Simulation summary

Formula & Space group & Case & Functional & Result & observed \\
\hline
rhombohedral Ag5IO6 (silver orthoperiodate) & R-3c & - & DFT (LDA) & cell parameter a 5.740 Å; unit-cell parameter c 32.272 Å & a = 5.937, c = 32.147 Å (diffraction) \\
cubic Fe-Co-Ga compound Fe2CoGa & F-43m & - & DFT-PBE & spin magnetic moment of Fe 2.57 Bohr magnetons; spin magnetic moment of Co 1.16 Bohr magnetons & - \\
triclinic K2Au2SnS4 (potassium gold tin sulfide) & P-1 & - & optB86b-vdW & cell parameter a 7.224 Å; lattice parameter b 8.179 Å; unit-cell parameter c 9.156 Å; unit-cell parameter α 72.08 deg; angle β between lattice vectors a and c 82.84 deg; angle between the a and b axes 69.19 deg & - \\
ZnIn2Te4 & I-4 & - & BEEF-vdW & formation energy per atom -0.39 eV atom⁻¹ & - \\
alpha-copper(I) thiocyanate & - & single point on the r2SCAN geometry & HISS & theoretical bandgap 4.19 eV & CuSCN (phase not stated): band gap 3.4 eV (p-type) \\
Na2ZnGe2Se6 & I4/mcm & - & r2SCANh & formation energy per atom -0.76 eV atom⁻¹ & - \\
CsCl-type iron monoaluminide & - & - & rev-vdW-DF2 & modulus of elasticity in shear (isotropic) 103 GPa; E (polycrystalline average) 260 GPa; polycrystalline Poisson's ratio ν 0.264; C11 267 GPa; C12 141 GPa; C13 141 GPa & Young's modulus 261 GPa (B2) \\
cubic ZnCo2O4 (zinc cobaltite) & Fd-3m & - & BEEF-vdW & formation energy per atom -1.20 eV atom⁻¹ & - \\